Formula, Symmetry, observed, Theory, Atomic volume [Å³/atom]
Ti2NbBi, P42/mmc, -, PBEsol, 18
TiK2F6, #164, volume = 14.63 Å³/atom (diffraction), r²SCAN+U+rVV10, 14
Hf4AlN3, #194, -, r²SCAN, 14
Ba2YCu4O8, Cmmm, "volume = 13.49 Å³/atom (295 K, diffraction)", r²SCAN, 13